Calculations on tetragonal HfRh2Cu (space group P4/mmm, tetragonal) with PBEsol (remark: without LO-TO splitting) yield a top zone-centre optical mode of 220 cm⁻¹.

With PBEsol, we obtain for tetragonal VCuPd2 (space group I-4m2, tetragonal) (remark: without LO-TO splitting) a top zone-centre optical mode of 236 cm⁻¹.

Calculations on rhombohedral BaBi2S4 (space group R-3m, rhombohedral) with LDA (remark: without LO-TO splitting) yield a top zone-centre optical mode of 266 cm⁻¹.

Calculations on tetragonal Al4AsTe3 (space group I4/mmm, tetragonal) with optPBE-vdW (remark: without LO-TO splitting) yield a top zone-centre optical mode of 210 cm⁻¹.

Calculations on tetragonal Au4Al3 (space group I4/mmm, tetragonal) (+5.4% shear, axes [110] and [001]) with SevenNet-0 (machine-learned potential) (remark: without LO-TO splitting) yield a top zone-centre optical mode of 310 cm⁻¹.

With MACE-MPA-0 (machine-learned potential), we obtain for rhombohedral MgCd3S2Se2 (space group R3m, rhombohedral) (remark: without LO-TO splitting) a top zone-centre optical mode of 305 cm⁻¹.

Calculations on hexagonal ordered Ba0.5Ca0.5S (space group P6_3/mmc, hexagonal) with PBEsol (remark: without LO-TO splitting) yield a top zone-centre optical mode of 307 cm⁻¹.

Calculations on tetragonal Zn3WN4 (space group I-42m, tetragonal) with r²SCAN (remark: without LO-TO splitting) yield a top zone-centre optical mode of 888 cm⁻¹.

With r²SCAN, we obtain for InGaMgO4 (space group Imma) (remark: without LO-TO splitting) a top zone-centre optical mode of 647 cm⁻¹.

With rVV10, we obtain for monoclinic TiZr3SeTe7 (space group Pm, monoclinic) (remark: without LO-TO splitting) a top zone-centre optical mode of 232 cm⁻¹.

Calculations on trigonal Ga3NAs2 (space group P3m1, trigonal) (ε_biax = -1.2% in the (10-10) plane) with r²SCAN (remark: without LO-TO splitting) yield a top zone-centre optical mode of 591 cm⁻¹.

With r²SCAN, we obtain for Na4BaSb2 (space group R-3m) (remark: without LO-TO splitting) a top zone-centre optical mode of 201 cm⁻¹.

With PBEsol, we obtain for tetragonal PdAl2 (space group I4/mmm, tetragonal) (remark: without LO-TO splitting) a top zone-centre optical mode of 403 cm⁻¹.

Calculations on Y2RuNi3 (space group R-3m) with HISS+SOC (remark: without LO-TO splitting) yield a top zone-centre optical mode of 265 cm⁻¹.

Calculations on trigonal InGa5Bi6 (space group P3m1, trigonal) (ε_biax = -3% in the (0001) plane) with PBEsol (remark: without LO-TO splitting) yield a top zone-centre optical mode of 187 cm⁻¹.

Calculations on tetragonal Li3Au4Zn (space group P4/mmm, tetragonal) with PBEsol (remark: without LO-TO splitting) yield a top zone-centre optical mode of 424 cm⁻¹.

Calculations on tetragonal VGeBi (space group I4mm, tetragonal) with PBEsol (remark: without LO-TO splitting) yield a top zone-centre optical mode of 246 cm⁻¹.

Calculations on rhombohedral CdAlAsS (space group R3m, rhombohedral) with WC (remark: without LO-TO splitting) yield a top zone-centre optical mode of 407 cm⁻¹.

With PBEsol, we obtain for chalcopyrite LiInTe2 (space group I-42d, tetragonal) (ε_biax = +0.8% in the (110) plane) (remark: without LO-TO splitting) a top zone-centre optical mode of 324 cm⁻¹.

Calculations on RbNa2H3 (space group Immm) (-0.75% uniaxial strain along [001]) with PET-MAD-S 1.6 (machine-learned potential) (remark: without LO-TO splitting) yield a top zone-centre optical mode of 908 cm⁻¹.

Calculations on hexagonal TiMoS2Se2 (space group P-6m2, hexagonal) with rVV10 (remark: without LO-TO splitting) yield a top zone-centre optical mode of 365 cm⁻¹.

With PBEsol, we obtain for tetragonal Al3BN2P2 (space group P-4m2, tetragonal) (remark: without LO-TO splitting) a top zone-centre optical mode of 717 cm⁻¹.

Calculations on Cd4SSeTe2 (space group P3m1) with PBEsol+D3(BJ) (remark: without LO-TO splitting) yield a top zone-centre optical mode of 293 cm⁻¹.

With PBEsol, we obtain for rhombohedral CsNa2LaCl6 (space group R3, rhombohedral) (remark: without LO-TO splitting) a top zone-centre optical mode of 246 cm⁻¹.

Calculations on tetragonal ordered InP0.4As0.6 (space group I-4m2, tetragonal) (constrained to the In5P2Sb3 lattice) with MACE-MPA-0 (machine-learned potential) (remark: without LO-TO splitting) yield a top zone-centre optical mode of 257 cm⁻¹.

Calculations on trigonal ordered Mg0.5Zn0.5S (space group P3m1, trigonal) (+1% [1-100] uniaxial strain) with r²SCAN (remark: without LO-TO splitting) yield a top zone-centre optical mode of 366 cm⁻¹.

With PBEsol, we obtain for orthorhombic Sr2Ru4Si2AsP (space group Amm2, orthorhombic) (-3% [010] uniaxial strain, lateral dimensions fixed) (remark: without LO-TO splitting) a top zone-centre optical mode of 407 cm⁻¹.

Calculations on 2H-WS2 (space group P63/mmc) with MACE-MPA-0+D3(BJ) (machine-learned potential) (remark: without LO-TO splitting) yield a top zone-centre optical mode of 440 cm⁻¹. As measured, WS2 (P63/mmc) has a highest zone-centre phonon of 438.3 cm⁻¹ (powder, 300 K, infrared reflectance).

With HISS, we obtain for tetragonal VNi2Ag (space group P4/mmm, tetragonal) (remark: without LO-TO splitting) a top zone-centre optical mode of 314 cm⁻¹.

Calculations on CaAg (space group Cmcm) with r²SCAN (remark: without LO-TO splitting) yield a top zone-centre optical mode of 176 cm⁻¹.

With PBEsol, we obtain for ZnTiO3 (space group Cmc21) (-1.5% uniaxial strain along [010]) (remark: without LO-TO splitting) a top zone-centre optical mode of 763 cm⁻¹.

With HSE06, we obtain for Heusler YAu2In (remark: without LO-TO splitting) a top zone-centre optical mode of 152 cm⁻¹.